DFT results

r²SCAN gives a (100) slab of ScHf4N5 in I4/m, tetragonal an E_surf of 2.12 J/m². r²SCAN predicts that MgScReN4 in R3, rhombohedral has an elastic shear modulus of 18 GPa and an E of 50 GPa. r2SCAN+rVV10 gives C2SF6 in Cm, monoclinic (spin-unpolarized) a formation energy from the elements of -1.15 eV per atom. r²SCAN predicts that Ni2SiAs in P21/m has an average volume per atom of 13.2 Å³/atom. r²SCAN gives neutral V_N in Zn16GaGe15N32 in P1, triclinic (nitrogen chemical potential at its upper limit) a defect formation energy of 0.62 eV. r²SCAN gives potassium triniobate in Cmcm, orthorhombic a bulk modulus B of 68 GPa. r²SCAN gives lead(IV) oxide in Pnma, orthorhombic an area-averaged γ of the equilibrium crystal shape (ECS) of 0.74 J/m², a surface area fraction of the dominant form on the equilibrium crystal shape of 36 %, a flatness of the equilibrium crystal shape of 1.22, a crystal elongation from the Wulff construction of 1.25, a sphericity Ψ of the equilibrium particle shape of 0.92 and a formation energy of a 5-nanometer particle of -0.811 eV per atom. r²SCAN predicts that a (102) slab of LuNi in Pnma, orthorhombic (spin-unpolarized) has an E_vac − EF of 3.44 eV. GGA-PBEsol gives a (221) slab of L12 hafnium trialuminide in Pm-3m, cubic an E_surf of 1.48 J/m². r²SCAN gives calcite-type strontium carbonate in R-3c, rhombohedral an average volume per atom of 14.4 Å³/atom. Experiment gives SrCO3 (Pnma) a volume of 12.84 Å³/atom (diffraction). r²SCAN gives YCo2P2 in I4/mmm, tetragonal (remark: the magnetic order is undecided) a net magnetic moment μ of 0.00 μB/atom. r²SCAN gives the (01-18) surface of Sr2PbSnTe4 in R-3m an E_surf of 0.25 J/m². r2SCAN+rVV10 gives Na2SrTeI2 in Pmmn, orthorhombic an electron effective mass of 0.75 m_0. r²SCAN gives Lu7Pt16Cu8Be in Cm, monoclinic a calculated density of 15.88 g/cm3, an E_compound − E_competing phases of 53 meV/atom, a cohesive energy of 5.72 eV per atom and a density of states at the Fermi energy of 0.18 per eV per atom. r²SCAN predicts that TiNi4Ga3 in R-3m, rhombohedral has a formation energy from the elements of -0.44 eV per atom. r2SCAN+U+rVV10 predicts that W3Mo2O15 in Pnma has a net magnetic moment μ of 0.00 μB/atom. r²SCAN gives strontium pyroniobate in Fd-3m, cubic a bulk modulus B of 158 GPa. GGA-PBEsol predicts that a (10-12) slab of Ti3WC4 in P63/mmc, hexagonal has an E_surf of 3.12 J/m². r²SCAN gives HfSn2 in Fddd, orthorhombic a net magnetic moment μ of 0.00 μB/atom. r²SCAN predicts that CaGa3Si in I4mm has a calculated density of 4.68 g/cm3, an E_compound − E_competing phases of 78 meV/atom, a cohesive energy of 3.37 eV per atom and a density of states at the Fermi energy of 0.21 per eV per atom. RPA on RPBE's orbitals, for r2SCAN's lowest face gives HfRe in Pm-3m a γ_RPA of 2.95 J/m². r²SCAN gives IrAg53Au6Zn20 in R3m, rhombohedral a formation energy from the elements of -0.02 eV per atom. a hydrogen-like model (on r2SCAN's band mass) predicts that H_i in MgZn2N2 in P-3m1, trigonal (remark: a hydrogen-like estimate) has a depth of the donor charge transition level from the CBM of 0.00 eV and a min(ET − EV, EC − ET) for the deepest defect level of 0.00 eV. r²SCAN gives neodymium iridate in Imm2, orthorhombic a formation energy from the elements of -2.15 eV per atom. r²SCAN gives Hg3WO5 in P3, trigonal an average volume per atom of 17.0 Å³/atom. a hybrid's calculation of manganese's light (HSE06 ΔSCF on r2SCAN+U's structure, scaled to measurement) predicts that ludwigite-type Mg2InO2(BO3) (ion: Mn2+) has a Mn²⁺ emission energy of 1.6 eV. r2SCAN+rVV10 gives the (0001) surface of Al3SbTe3 in P-3m1 an E_surf of 0.10 J/m². r²SCAN gives Ti2TaC2N in P-3m1, trigonal an average volume per atom of 10.3 Å³/atom. r²SCAN gives HfRu4Ge2 in P42/mnm, tetragonal a bulk modulus B of 230 GPa. r2SCAN+rVV10 predicts that Cs2SnTe4 in C2/c, monoclinic has a net magnetic moment μ of 0.00 μB/atom. r²SCAN gives Ca15Ge8SiO32 in P1, triclinic an elastic shear modulus of 45 GPa and an E of 116 GPa. r²SCAN gives a (110) slab of Heusler Co2MnGe (remark: on (110), next to Co and Mn) a r2SCAN final-state (FS) energy of NH3 split into neighbouring adsorbates of -1.03 eV.